{"formula": "Fe2AsI", "sg": "P4mm", "case": "sheet, 1 layer", "xc": "rev-vdW-DF2", "average nearest-neighbor distance [Å]": 2.496, "vertical distance between the top and bottom atoms [Å]": 3.689, "lattice parameter along the a axis [Å]": 3.560}
{"formula": "HfZrC", "sg": "Pmn21", "case": "(100) surface, 5.0 Å film", "xc": "LDA", "electronic DOS in a window of about ±0.2 eV centered on the Fermi energy [states/eV per atom]": 0.776}
{"formula": "tetragonal CsOs2O6", "sg": "I41/amd, No. 141", "case": "H_O, site fraction 1/24", "xc": "PBE+rVV10L", "electronic DOS in a window of about ±0.4 eV centered on the Fermi energy [states/eV per atom]": 0.561}
{"formula": "Hf2TiMoC4", "sg": "C2/m", "case": "(010) surface, 7.9 Å film", "xc": "PET-OMat-S (machine-learned potential)", "specific surface energy [J m⁻²]": 2.95}
{"formula": "GaAlBi2", "sg": "P3m1", "case": "(11-20) surface, 8.9 Å film", "xc": "PBE+D3", "remark": "doubtful: it includes the strain energy of another functional's geometry", "specific surface energy [J m⁻²]": 0.45}
{"formula": "RuIrCo3", "sg": "I4mm", "xc": "PBEsol", "remark": "doubtful", "net magnetization [μ_B/atom]": 0.84}
{"formula": "tetragonal HfTi2N3", "sg": "I4/mmm, No. 139", "xc": "PET-MAD-S 1.6 (machine-learned potential)", "Voigt–Reuss–Hill shear modulus [GPa]": 146.9, "modulus of elasticity (Hill average) [GPa]": 365.8, "elastic stiffness coefficient c11 [GPa]": 443.1, "elastic stiffness coefficient c12 [GPa]": 206.8, "elastic stiffness coefficient c13 [GPa]": 96.36, "elastic stiffness coefficient c33 [GPa]": 473.8}
{"formula": "Mo2S3Te", "sg": "P3m1", "case": "neutral S-on-Mo antisite (next to 3 S and 3 Te), 24-atom cell, from the pure elements", "xc": "PBE+D3(BJ)", "formation energy [eV]": 4.07}
{"formula": "NbVC", "sg": "P3m1", "case": "(11-20) surface, 6.0 Å film", "xc": "PBEsol", "average nearest-neighbor distance [Å]": 2.004, "height difference between the highest and lowest nuclei in the film [Å]": 4.458, "shortest interatomic distance [Å]": 1.918}
{"formula": "tetragonal Ta3Mo3N4", "sg": "P4mm, No. 99", "case": "O_N (site 4 of 4), doped with 5% oxygen", "xc": "r2SCAN+D3(BJ)-ATM", "electronic DOS in a window of about ±0.4 eV centered on the Fermi energy [states/eV per atom]": 0.294}
{"formula": "orthorhombic In3PAsSb", "sg": "Imm2, No. 44", "xc": "r2SCAN", "calculated band gap [eV]": 0.00}
{"formula": "orthorhombic HfTi3N4", "sg": "Cmmm, No. 65", "xc": "PW91", "electronic DOS in a window of about ±0.4 eV centered on the Fermi energy [states/eV per atom]": 0.416}
{"formula": "B2 AlPd", "sg": "Pm-3m", "case": "neutral Pd vacancy, 32-atom cell", "xc": "AM05", "electronic DOS in a window of about ±0.4 eV centered on the Fermi energy [states/eV per atom]": 0.326}
{"formula": "tetragonal PtNiSi2(110) surface", "sg": "P4mm, No. 99", "case": "film thickness 9.2 Å", "xc": "PBE", "electronic DOS in a window of about ±0.2 eV centered on the Fermi energy [states/eV per atom]": 0.230}
{"formula": "tetragonal TiSnS4", "sg": "I-4, No. 82", "case": "neutral V_Ti, 30-atom supercell, elemental reference states", "xc": "PET-MAD-S 1.6 (machine-learned potential)", "formation energy [eV]": 5.15}
{"formula": "monoclinic Pb2SSe", "sg": "Pm, No. 6", "case": "As_Se, doped with 25% arsenic", "xc": "HSE06", "calculated largest spacing between adjacent energy levels near the Fermi level [eV]": 0.335, "calculated HOMO-LUMO energy gap ΔEHL [eV]": 0.000, "experiment": "undoped PbS0.5Se0.5 (alloy, Fm-3m): band gap 0.33 eV (300 K)"}